Computed values

1. double perovskite Sr2YTaO6: HSE06+D3 calculated band gap Eg 5.58 eV [measured: band gap 4.7 eV (powder, diffuse reflectance)]
2. Cs2PdSe8 (No. 142), r2SCAN+rVV10 optimized structure: mBJ calculated band gap Eg 1.67 eV
3. SrSn2Se4 (No. 43): HSE06 hybrid DFT (remark: it relaxed far from the starting structure) calculated band gap Eg 2.05 eV
4. CsVO3 (No. 57), at the r2SCAN geometry: DD-r2SCANH with spin-orbit coupling calculated band gap Eg 6.44 eV [measured: optical gap 3.37 eV (powder, indirect transition, Tauc plot)]
5. pyrochlore Sn2Ta2O7, at the r2SCAN geometry: G0W0 from r2SCAN, plus r2SCAN's shift by spin-orbit coupling calculated band gap Eg 2.59 eV
6. K3SmGa3B12S12I (No. 182), at the r2SCAN geometry: G0W0 from HSE06 (remark: 4f levels left out) calculated band gap Eg 4.47 eV [measured: optical gap 2.35 eV (diffuse reflectance)]
7. Na7Co2O6 (No. 15): PBE0 calculated band gap Eg 2.73 eV
8. Na2Ta4O11 (R-3c), on the r2SCAN structure: r2SCANh calculated band gap Eg 4.83 eV [measured: band gap 4.1 eV (powder, UV-vis diffuse reflectance)]